Simulation summary

Compound, Space group, Case, Theory, Remark, Volume per atom [A^3/atom], experiment
CaFeOS, "P21, monoclinic", -, HISS, -, 18, "CaFeOS (P63mc): volume = 17.29 Å³/atom (293 K, diffraction)"
InGa2BAs4, "R3m, rhombohedral", -, hybrid DFT (HSE06), -, 22, -
CeAu2Si2, "I4/mmm, tetragonal", -, DFT-PBEsol, -, 18, volume = 18.89 Å³/atom (diffraction)
KCN (potassium cyanide), "Pmmn, orthorhombic", -, PET-OMat-S+D3(BJ) (machine-learned potential), -, 23, -
LiAuH2, "R-3m, rhombohedral", uniaxial strain ∥ [11-20]: -3%, DFT (r2SCAN), -, 11, -
ordered Ti0.25Hf0.75, "P4/mmm, tetragonal", -, vdW-DF3-opt1, -, 20, -
CdSn4Te5, "I4, tetragonal", -, SevenNet-l3i5 (machine-learned potential), -, 32, -
Na4ZnAs2, R-3m, -1.6% biaxial strain in the (0001) plane, DFT-PBEsol, -, 26, -
AuAg2Sn, "C2/m, monoclinic", -, DFT-PBEsol, -, 18, -
Ba2FeCd, "R3m, rhombohedral", -, MACE-MPA-0 (machine-learned potential), -, 42, -
Y2ZnNi3, "R-3m, rhombohedral", -, vdW-DF-C09, -, 15, -
Mn2CoSn, "F-43m, cubic", "biaxial ε∥ = -1%, (111) plane", DFT-PBEsol, doubtful, 13, -
BaSn2Te3, "P-3m1, trigonal", -, BLYP, -, 39, -
CuNb2Sb3, "P-4m2, tetragonal", uniaxial strain ∥ [001]: +0.75%, PET-MAD-S 1.6 (machine-learned potential), -, 20, -
BaS2, I4/mcm, +0.5% biaxial strain in the (001) plane, PET-OMAD-S (machine-learned potential), -, 27, unstrained BaS2 (C2/c): volume = 29.04 Å³/atom (diffraction)
MgCoNi2C, "P4/mmm, tetragonal", -, AM05, -, 11, -